Calculations on U3Os3Sb4 (I-42d, No. 122) with r2SCAN yield a mean atomic volume of 23 Å³ per atom.
Calculations on tetragonal AgI (P4/nmm, No. 129) with AMSET (r2SCAN's bands fitted to HSE06's, with spin-orbit coupling) yield an AMSET-predicted Seebeck coefficient α at n_h = 10¹⁹ cm⁻³ and T = 300 K of 192 μV K⁻¹, a p-type conductivity at p = 10¹⁹ cm⁻³ and 300 K (AMSET) of 89 S/cm, a hole POP scattering rate at 300 K (undoped crystal) of 144.9 per ps and a polar optical phonon (POP) fraction of intrinsic hole scattering at 300 K of 94 %.
Calculations on NaHg2InO4 (C2/m) with r2SCAN+rVV10 with independent particles and HSE06's gap, where absorption reaches 1 per μm (remark: by direct transitions alone, 0.46 eV above the indirect gap) yield an optical absorption edge taken at α = 1 μm⁻¹ of 3.23 eV.
Calculations on beta-MgMoO4 with r2SCAN+rVV10 yield a mean atomic volume of 13 Å³ per atom. As measured, it has a volume of 13.23 Å³/atom (293 K, diffraction).
With Boltzmann equation in PET-MAD, on a structure that the potential relaxed and DFT didn't, we obtain for La2ThO4Te (P4/mmm, No. 123) (temperature: 300) a mean lattice thermal conductivity κ_L at 300 K (BTE, machine learning potential) of 7.33 W/m·K, a lattice thermal conductivity (LTC) along the highest-LTC direction, MLFF-based BTE, 300 K of 9.00 W/m·K, a phonon thermal conductivity κ_ph in the direction where it is lowest, from the Boltzmann equation with an ML potential at 300 K of 3.98 W/m·K, a κ_ph anisotropy ratio (max/min, 300 K, MLFF + BTE) of 2.26, a mean phonon thermal conductivity κ_ph at 300 K for isotopically pure material (Boltzmann transport, machine-learned force field) of 7.48 W/m·K and a phonon ⟨Γ/ω⟩ at 300 K (MLIP, BTE) of 1.9 %.
Calculations on Hf2CoCuSn2 (I-42d) with r2SCAN yield a calculated minimum direct band gap of 0.68 eV.
Calculations on RbVB2O6 (Cc, No. 9) with r2SCAN yield a static dielectric constant ε_0 of 8.
Calculations on TlBa2PaO6 (C2/m) with r2SCAN yield a mean atomic volume of 17 Å³ per atom.
Calculations on MnRh3P (P4/nmm) with r2SCAN, from the Fermi surface yield an average plasma frequency of 3.60 eV.
Calculations on Sc2ZrS4 (P4/mmm) with r2SCAN yield a solar absorption efficiency of a flat surface of 54 %, a −ε′/ε″ (633 nm) of 0.00, a R(633 nm) of 17 %, a visible light transmission (VLT) at 10 nm film thickness of 68 %, a reflectance difference between polarizations at 633 nm of 4 points and an avg. imaginary dielectric constant from band-to-band transitions (800–2500 nm) of 1.8.
With r2SCAN, we obtain for KPtSi (P4/nmm, No. 129) a calculated energy band gap of 0.0 eV.
Calculations on Zr6BePb2 (P-62m, No. 189) with PBE yield a mean atomic volume of 22 Å³ per atom.